At the PBEsol level, HfZrN [Pmn21] shows a mean atomic volume of 15 Å3/atom.

At the r2SCAN level, NbVInC [No. 164] shows a mean atomic volume of 15 Å3/atom.

At the LDA level, CdI2-type vanadium diiodide (+3% axial strain in the [11̄00] direction) shows a mean atomic volume of 30 Å3/atom.

According to r2SCAN, CaAuP [No. 194] has a mean atomic volume of 21 Å3/atom. Experimentally, it has a volume of 20.47 Å³/atom (diffraction).